Computed values

Slack's formula on r²SCAN+U's elastic constants run on rhombohedral CoBO3 (R-3c) finished: lattice thermal conductivity at 300 K by Slack's formula = 45.9 W/(m K)
r2SCAN meta-GGA run on FeF3 (R32) finished: largest atomic moment = 3.98 μB, magnetisation = 0.00 T, lead of parallel spins over the best other order = -92 meV per magnetic atom [experimental value: FeF3 (Fd-3m): ordered moment 3.32 μB (for Fe, by neutron scattering); FeF3 (R-3c): saturation magnetisation 0.004 T (300 K)]